Simulation summary

Formula  Space group  Case  Functional  Remark  Result  lab value
SnPbLi₂Te₄  #82  -  PET-OMAD-S (machine-learned potential)  -  formation energy -0.42 eV per atom  -
cubic double perovskite GaSr₂SbO₆  -  -  HSE  -  calculated smallest direct gap 2.810 eV  -
PdNi₃  #25  -  GGA-PBE  -  magnetic moment 0.57 μB per atom  Ni0.75Pd0.25 (alloy, Fm-3m): saturation moment per atom = 0.59 μB
Mo₇CrN₈  #156  -  PET-OMat-S (machine-learned potential)  -  formation energy -0.49 eV per atom  -
NiFe₃B₂  #42  -3% strain along the [001] axis, no transverse cell relaxation  GGA-PBEsol  -  density of states within about 0.2 eV of the Fermi level 0.804 states/eV per atom; spin polarisation near the Fermi level -22.64 %; largest spin moment on one atom 1.928 μB; uniaxial stress, positive in tension -14.59 GPa  -
ordered Ge₀.₆₂₅Si₀.₃₇₅  #156  -  SevenNet-l3i5 (machine-learned potential)  -  formation energy 0.02 eV per atom  -
AgPtMo₂  #25  -2.4% [010] uniaxial strain  revPBE  -  density of states within about 0.2 eV of the Fermi level 0.548 states/eV per atom  -
Ta₂MgCaN₄  #119  -2.25% (001) biaxial strain, out-of-plane dimension fixed  PET-OMat-S (machine-learned potential)  -  energy relative to the unstrained cell 23.38 meV/atom; mean in-plane stress, positive in tension -15.93 GPa  -
ordered Ga₀.₂₅Al₀.₇₅Se  #121  -  MACE-MPA-0 (machine-learned potential)  without LO-TO splitting  highest zone-center phonon 343 cm⁻¹  -
WV₄TaC₆  #174  -  r²SCAN  -  density of states within about 0.4 eV of the Fermi level 0.829 states/eV per atom  -
Cu₂SrO₂  #141  -  GGA-PBE  -  static dielectric constant 15.8  -
AgSbTe₂  #131  -  r2SCAN+rVV10  doubtful: it includes the strain energy of another functional's geometry  formation energy 0.05 eV per atom  AgSbTe2 (Fm-3m): formation enthalpy = -44.5 kJ/mol (298 K, EMF)